Q: What does rigid-ion Morse (force field) give for GeSi3O8 [C2, #5] (-0.75% biaxial strain in the (001) plane)?
A: The energy difference ΔE with respect to the unstrained lattice is 0.220 meV/atom and the mean in-plane stress σ_∥ (positive = tensile) is -0.345 GPa.

Task: estimate the r²SCAN+rVV10 result for Pb2Si3C4Ge [P3m1, #156] (+0.75% biaxial strain in the (0001) plane).
Answer: DOS within ~0.2 eV of E_F 0.150 states/eV per atom

Task: estimate the MACE-MPA-0 (machine-learned potential) result for CaCdZnS3 [P3m1].
Answer: Hill shear modulus 6.76 GPa, VRH-averaged elastic modulus E 19.30 GPa, c11 62.39 GPa, c12 35.98 GPa, c13 31.40 GPa and c33 85.06 GPa

Q: What does PBE give for cubic perovskite RbZnF3 [Pm-3m] (+1.5% biaxial strain in the (111) plane, other dimensions held) (remark: doubtful)?
A: The harmonic average of the effective mass of holes over crystal directions is 1.180 m_e.

Measurements on Na2TeO3 (P21/c) find a volume of 14.67 Å³/atom (diffraction).
Q: What does PBEsol give for Na2TeO3 [Pma2]?
A: The cell volume per atom is 15.8 Å^3/atom.

Task: estimate the rVV10 result for indium aluminum tin phosphide (InAlSn4P2) [P-6m2, #187] (remark: doubtful).
Answer: density of states at the Fermi level 0.495 states/eV per atom

Q: What does HSE06@PBE give for lead niobium oxide (PbNb2O6) [R3, #146] (-0.5% biaxial strain in the (0001) plane)?
A: The calculated direct gap E_g,dir is 4.628 eV.

In the lab, GeO2 (P3121) shows a volume of 13.54 Å³/atom (298 K, diffraction).
Task: estimate the MACE-MPA-0 (machine-learned potential) result for alpha-quartz GeO2 [P3121].
Answer: cell volume per atom 14.4 Å^3/atom

Q: What does LDA give for barium magnesium silicide (BaMg4Si3) [P4/mmm, #123] (remark: doubtful: it includes the strain energy of another functional's geometry)?
A: The formation energy is -0.33 eV per atom.

Experimentally, CdSe (P63mc) has a Poisson's ratio of 0.37, a longitudinal speed of sound of 3.86 km/s (300 K), a transverse speed of sound of 1.54 km/s (single crystal, 300 K, piezoelectrically active shear mode) and a Debye temperature of 180 K.
Task: estimate the r2SCAN result for cubic CdSe [F-43m, #216].
Answer: Hill-averaged Poisson ratio 0.368, v_L (polycrystal) 3.623 km s⁻¹, isotropic aggregate V_S 1.657 km s⁻¹ and θ_D^el 181.1 K

Task: estimate the PBEsol result for indium aluminum oxide (InAl3O6) [Cm, #8] (+1.6% biaxial strain in the (001) plane, other dimensions held) (remark: doubtful).
Answer: harmonic average of the effective mass of holes over crystal directions 1.643 m_e

Q: What does PBEsol give for titanium platinum silicide (TiPtSi) [F-43m, #216]?
A: The cell volume per atom is 16.6 Å^3/atom.

Q: What does LDA give for a freestanding sheet of AsP?
A: The calculated band-gap energy is 0.44 eV.

Task: estimate the LDA result for GeSc2Se2Te2 [I-4m2, #119] (-3.6% biaxial strain in the (001) plane, other dimensions held).
Answer: energy difference ΔE with respect to the unstrained lattice 38.92 meV/atom and mean in-plane stress σ_∥ (positive = tensile) -7.809 GPa

Q: What does WC give for tantalum zirconium carbide (TaZr2C3) [I4/mmm, #139]?
A: The DOS within ~0.2 eV of E_F is 0.239 states/eV per atom.

Q: What does rev-vdW-DF2 give for MoNbSe2Te2 [P-6m2, #187] (+2% biaxial strain in the (0001) plane)?
A: The ε_zz (z normal to the (0001) plane) is -0.917 %.